We ran vdW-DF3-opt1 on TiPdGe (space group #62) (-0.5% biaxial strain in the (100) plane) and found that its average DOS within approximately ±0.4 eV of the Fermi level is 0.477 states/eV per atom.
We ran SCAN on Cs2TeCl4Br2 (space group #139) and found that its directionally averaged hole effective mass (harmonic mean) is 1.437 m0.
When Co2PtTiSi2 (space group #115) (on the lattice of Co2PtNiSi2) is calculated with DFT (PBEsol), the average DOS within approximately ±0.2 eV of the Fermi level is 0.934 states/eV per atom.
We ran HSE06+D3(BJ) on V2S3Se (space group #156) (on the lattice of Cr2S3Se) and found that its maximum spin magnetic moment on a single atom is 1.088 Bohr magnetons.
We ran PET-OMat-S (machine-learned potential) on MgZnC (space group #215) and found that its enthalpy of formation is 0.41 eV atom⁻¹.
We ran MEAM (force field) on Cr5Fe (space group Cmmm) (remark: without LO-TO splitting) and found that its highest-frequency Γ mode without LO–TO splitting is 275 cm⁻¹.
We ran PET-MAD-S 1.6 (machine-learned potential) on MgY3Al2 (space group P4/mmm) and found that its G_Hill is 34.44 GPa, its E_Hill is 85.19 GPa, its second-order elastic constant C11 is 80.50 GPa, its second-order elastic constant C12 is 41.41 GPa, its second-order elastic constant C13 is 42.82 GPa and its second-order elastic constant C33 is 71.00 GPa.
We ran OFR2 on Ni2Co3RuSi4 (space group C2/m) (remark: doubtful: it includes the strain energy of another functional's geometry) and found that its enthalpy of formation is -0.42 eV atom⁻¹.
When C3H6Te (space group #14) is calculated with HSE06+D3(BJ) (remark: doubtful: it includes the strain energy of another functional's geometry), the enthalpy of formation is 0.06 eV atom⁻¹.
We ran PET-OMAD-S (machine-learned potential) on barium titanium oxide (space group #194) and found that its mean atomic volume is 14.3 Å3/atom. In the lab, BaTiO3 (R3m) shows a volume of 12.83 Å³/atom (diffraction).
We ran HSE06 hybrid DFT on lithium niobate-type magnesium metatitanate (+1.5% uniaxial strain along [1-100]) (remark: doubtful) and found that its effective mass of electrons is 1.70 m0.
We ran r2SCAN meta-GGA on cubic perovskite BaMoO3 and found that its bulk modulus B_0 is 194 GPa.